DFT results

| Compound | Space group | System | Theory | Remark | Cell volume per atom [A^3/atom] | measured |
|---|---|---|---|---|---|---|
| MoMnAl | I4mm | - | MACE-MPA-0 (machine-learned potential) | - | 13.6 | - |
| Hf1 Ta1 V1 | Imma | - | r2SCAN | - | 18.0 | - |
| Pb1 Se3 Te1 Zn3 | Pm | - | PBEsol | - | 26.2 | - |
| Mg2Si | Fm-3m | -1% biaxial strain in the (111) plane | SevenNet-0 (machine-learned potential) | - | 21.3 | unstrained Mg2Si (Fm-3m): volume 21.22 Å³/atom (diffraction) |
| In2 La3 Zn1 | P4/mmm | - | PET-MAD-S 1.6 (machine-learned potential) | - | 28.8 | - |
| Al8PAs5Sb2 | R3m | - | GFN1-xTB (tight binding) | - | 22.5 | - |
| Al2 Ga1 Sb3 | I-4m2 | P = 1.5 GPa | PBEsol | - | 28.3 | - |
| Ag1 Cu1 | Pmma | - | vdW-DF3-opt1 | - | 14.2 | - |
| CdSe | Fm-3m | +2.4% biaxial strain in the (110) plane | MS2 | - | 23.3 | unstrained CdSe (P63mc): volume 28.05 Å³/atom (diffraction) |
| P2 Sb2 Ta1 Ti3 | P3m1 | - | r²SCAN+SOC | - | 18.1 | - |
| Co4 Mn1 Ti3 | Im-3m | - | vdW-DF-cx | - | 12.3 | - |
| Al3 In3 N2 Sb4 | P3m1 | - | PET-MAD-S 1.6 (machine-learned potential) | - | 25.0 | - |
| cobalt(III) phosphate | C2/m | - | HSE06+D3(BJ) | - | 9.2 | - |
| Br5 I1 La2 | Cm | - | rVV10 | - | 33.0 | - |
| L10 ZnPt | P4/mmm | - | r²SCAN-L | - | 14.5 | volume 14.40 Å³/atom (diffraction) |
| Mn3 Mo1 | Immm | - | SevenNet-0 (machine-learned potential) | doubtful: it relaxed to a cell whose proportions differ from the given one's by over 8% | 12.2 | - |
| Ca1 Ge1 Te2 | P4/mmm | - | HSE06 | - | 29.7 | - |
| Au1 C1 Mn1 Sc2 | P4/mmm | P = 6 GPa | PBEsol | not the ground state | 14.3 | - |
| MgWRu2 | P4/mmm | - | MS-PBEl | - | 14.9 | - |
| B1 zirconium carbide | - | - | PBEsol | - | 12.7 | volume 12.98 Å³/atom (298 K, diffraction) |
| CaRuO4 | I41/a | +0.5% biaxial strain in the (001) plane | MACE-MPA-0 (machine-learned potential) | - | 13.7 | - |
| ceria (CeO2) | Fm-3m | ε_biax = +1% in the (111) plane | PBEsol+D3(BJ) | - | 13.1 | unstrained CeO2 (Fm-3m): volume 13.18 Å³/atom (298 K, diffraction) |
| Au1 Cd1 Ni2 | P4/mmm | uniaxial strain ε = +1% along [100] | LDA | - | 13.6 | - |
| L12 PtAu3 | - | - | PET-MAD-S 1.6 (machine-learned potential) | - | 17.1 | - |